## HgCr2S4 [Fd-3m]
r2SCANh results
net magnetization: 0.86 μB/atom
measured: saturation moment per atom = 0.757 μB (spinel, 4 K)

## GaMo4S8 [F-43m]
DFT (PBE) results
spin moment at the Mo site: 0.16 μB

## zircon-type YAsO4 [I41/amd]
PBE+D3 results
length of lattice vector a: 7.083 angstrom
c: 6.325 angstrom
measured: a = 7.039, c = 6.272 Å (chernovite, single crystal)

## LaCoGe3 [I4mm]
vdW-DF3-opt2 results
length of lattice vector a: 4.341 angstrom
c: 9.842 angstrom
measured: a = 4.35, c = 9.868 Å (diffraction)